Simulation summary

At the GGA-PBEsol level, ordered In0.5Ga0.5As (Pm) shows a mean atomic volume of 25.4 A^3/atom.
At the GGA-PBE level, matlockite-type BaFCl (P4/nmm) (-0.5% uniaxial strain along [110]) shows a mean atomic volume of 24.1 A^3/atom. In experiments on unstrained BaFCl (P4/nmm), the volume is 23.56 Å³/atom (diffraction).
According to optB88-vdW, ZrSSe (C2/m) (+1.5% uniaxial strain parallel to [010]) has a mean atomic volume of 24.7 A^3/atom.
According to GGA-PBEsol, Ag2ZnSnO4 (P-3m1) has a mean atomic volume of 13.8 A^3/atom.
At the GGA-PBEsol level, NbWCo6 (P-6m2) (remark: doubtful) shows a mean atomic volume of 11.3 A^3/atom.
According to GGA-PBE, MgSc2Si2 (P4mm) has a mean atomic volume of 26.1 A^3/atom.
According to GGA-PBEsol, MoNbAg2Al4 (Pmm2) (under biaxial strain of -0.8% in the (100) plane) has a mean atomic volume of 15.8 A^3/atom.
At the r²SCAN level, NbMoCSi (R3m) (under biaxial strain of -3.6% in the (11-20) plane) shows a mean atomic volume of 13.3 A^3/atom.
At the MACE-MPA-0 (machine-learned potential) level, Zr2Ge2TeO (P4mm) (at 7.5 GPa) shows a mean atomic volume of 17.7 A^3/atom.
At the LDA level, SnPbS2 (P4/mmm) shows a mean atomic volume of 24.2 A^3/atom.
According to LDA, PbGe3 (R3m) has a mean atomic volume of 25.5 A^3/atom.
According to PET-OMAD-S+D3(BJ) (machine-learned potential), Na4Br3Cl (Pm-3m) has a mean atomic volume of 23.7 A^3/atom.